First-principles data

Within rVV10, orthorhombic O4 Pb3 Zn1 in Pmm2, orthorhombic is found to have a computed electronic band gap of 1.63 eV.

Within hybrid DFT (HSE06), monoclinic Au3 Fr1 Se2 in C2/m, monoclinic is found to have a computed electronic band gap of 2.44 eV.

Within DFT (r2SCAN), hexagonal Ba1 Mg7 O8 in P-6m2, hexagonal is found to have a computed electronic band gap of 2.42 eV.

Within hybrid DFT (HSE06), tetragonal As7 Ga6 In1 in I-4m2, tetragonal is found to have a computed electronic band gap of 1.15 eV.

Within HISS, tetragonal Au2 Cd1 S4 Si1 in I-42m, tetragonal is found to have a computed electronic band gap of 1.70 eV.

monoclinic Mg2 O6 Si1 Sn1 in C2/m, monoclinic was studied in TPSSh, where its computed electronic band gap equals 4.04 eV.

Within hybrid DFT (HSE06), half-Heusler TaPtGa is found to have a computed electronic band gap of 1.64 eV.

Within hybrid DFT (HSE06), WPt5 in P4/mmm is found to have a computed electronic band gap of 0.00 eV.

Within hybrid DFT (HSE06), cubic cesium telluride in Fm-3m, cubic is found to have a computed electronic band gap of 2.56 eV. Measurements on Cs2Te (Pnma) find a band gap of 3.3 eV.

Mg3Rh2Ir in Cmmm was studied in hybrid DFT (HSE06), where its computed electronic band gap equals 0.00 eV.

tetragonal Br1 O2 Pb1 Sb1 in I4mm, tetragonal was studied in HSE12s, where its computed electronic band gap equals 2.27 eV. In the lab, Br1 O2 Pb1 Sb1 (alloy, I4/mmm) shows a band gap of 2.67 eV (UV/Vis diffuse reflectance).

orthorhombic zirconium(IV) nitride was studied in hybrid DFT (HSE06), where its computed electronic band gap equals 2.02 eV. Experimentally, Zr3N4 (Pnma) has a band gap of 1.8 eV (optical absorption).

hexagonal molybdenum mononitride in P6_3/mmc, hexagonal was studied in HISS, where its computed electronic band gap equals 0.00 eV. Measurements on MoN (phase not stated) find a band gap of 0 eV (a metal, no gap).

hexagonal La1 Si1 Zn1 in P6_3/mmc, hexagonal was studied in r²SCAN+D4, where its computed electronic band gap equals 0.00 eV.

hexagonal Ga1 Pd1 Zr1 in P-6m2, hexagonal was studied in DFT (PBEsol), where its computed electronic band gap equals 0.00 eV.

Within LAK, ScGa3Al2N6 in P-4m2 is found to have a computed electronic band gap of 3.18 eV.

orthorhombic Cu1 Ga1 Se1 Te1 in I2_12_12_1, orthorhombic (+1.6% (100) biaxial strain) was studied in PBEsol0, where its computed electronic band gap equals 1.57 eV. In the lab, Cu1 Ga1 Se1 Te1 (I-42d) shows a band gap of 1.4 eV (film, optical transmittance and reflectance).

tetragonal Ag5 Ca1 In1 in I-4m2, tetragonal was studied in LDA (VWN), where its computed electronic band gap equals 0.00 eV.

trigonal ordered NbS0.75Se1.25 in P3m1, trigonal (+2.4% uniaxial deformation along [1-100], cell otherwise fixed) was studied in HISS, where its computed electronic band gap equals 0.00 eV.

Within DFT (PBEsol), tetragonal Ca2 O4 Ti1 in I4/mmm, tetragonal (fixed Ca2SiO4 cell) is found to have a computed electronic band gap of 2.27 eV.

orthorhombic C6 Ge1 Si5 in C222, orthorhombic (fixed SnSi5C6 cell) was studied in GFN1-xTB (tight binding), where its computed electronic band gap equals 2.06 eV.

Within PBEsol+DMFT, rhombohedral lanthanum ferrite (under 2.5 GPa pressure) is found to have a computed electronic band gap of 2.69 eV.

Within TPSSh, monoclinic Bi1 Cs2 La1 Te4 in P2/m, monoclinic is found to have a computed electronic band gap of 2.05 eV.

Within DFT (r2SCAN), orthorhombic Ge2 Ta3 Zr1 in Fmm2, orthorhombic is found to have a computed electronic band gap of 0.00 eV.